| Formula | Symmetry | System | Method | Remark | Result | observed |
|---|---|---|---|---|---|---|
| NiCo4 | Immm | -1.2% biaxial strain in the (100) plane | DFT-LDA | - | calculated band gap 0.00 eV | - |
| WC-type zirconium monosulfide | P-6m2 | +1% biaxial strain in the (10-10) plane | DFT-LDA | - | volume 17.2 Å³ per atom | unstrained ZrS (P4/nmm): volume 19.88 Å³/atom (diffraction) |
| ordered CdS0.2Se0.2Te0.6 | R3m | - | Stillinger-Weber (force field) | - | shear modulus (Hill average) 24.21 GPa; Young's modulus (Hill average) 62.08 GPa; elastic constant C11 81.33 GPa; elastic constant C12 31.53 GPa; elastic constant C13 28.88 GPa; elastic constant C33 86.63 GPa | - |
| NbTlOBr4 | C2 | - | rev-vdW-DF2 | - | volume 27.5 Å³ per atom | - |
| ordered Ta0.5Nb0.5N | Fmmm | - | MS0 | - | density of states within about 0.4 eV of the Fermi level 0.649 states/eV per atom | - |
| TlRb2NaF6 | R-3 | - | r²SCAN | without LO-TO splitting | top optical phonon 486 cm⁻¹ | - |
| magnetite (Fe3O4) | Fd-3m | - | HSE | - | density of states within about 0.4 eV of the Fermi level 0.227 states/eV per atom; spin polarisation near the Fermi level -100 %; largest spin moment on one atom 4.016 μB | ordered moment 3.6 μB (single crystal, for Fe, 298 K, B (octahedral) site, possibly 1.2% Ti, room temperature uncertain) |
| Pb2Au2La | I4/mmm | - | HSE | - | lowest optical phonon at the zone centre (negative if imaginary) -42.52 cm⁻¹ | - |
| IrKTe2 | P63/mmc | - | MACE-MPA-0+D3(BJ) (machine-learned potential) | - | volume 27.2 Å³ per atom | - |
| ZnRh2Ta | P4/mmm | - | HISS | - | lowest optical phonon at the zone centre (negative if imaginary) 87.01 cm⁻¹ | - |
| IrAgCs2Cl6 | P-3m1 | - | mBJ | doubtful | mean electron mass 2.33 electron masses | - |
| TiBi2PbO6 | R3 | - | AM05 | - | volume 15.1 Å³ per atom | - |